Sr₂Sc₂Se₅ (space group Ima2); PET-OMAD-S (machine-learned potential); volume: 28 Å³ per atom
TaOsAgO₆ (space group P312), ε_biax = +2% in the (0001) plane; PET-OMat-S (machine-learned potential); volume: 13 Å³ per atom
Mg₂CdHgSe₄ (space group I4̄2m); PBEsol; volume: 27 Å³ per atom
MgAl2O4 spinel (space group Fd-3m), +1.5% uniaxial strain along [111]; PBEsol; volume: 10 Å³ per atom [observed: unstrained MgAl2O4 (Fd-3m): volume = 9.87 Å³/atom (diffraction)]
Pt5CuSi (space group P4/mmm); SG4; volume: 15 Å³ per atom
ErZrCo₂ (space group Fm3̄m), ε_biax = +3% in the (110) plane; HSE06; volume: 19 Å³ per atom
Ag3CuS2 (space group I41/a), +1.6% biaxial strain in the (001) plane; r2SCAN; volume: 20 Å³ per atom [observed: unstrained Ag3CuS2 (I41/amd): volume = 18.41 Å³/atom (diffraction)]
TiAg (space group Pm-3m); rev-vdW-DF2; volume: 17 Å³ per atom [observed: TiAg (P4/mmm): volume = 17.17 Å³/atom (diffraction)]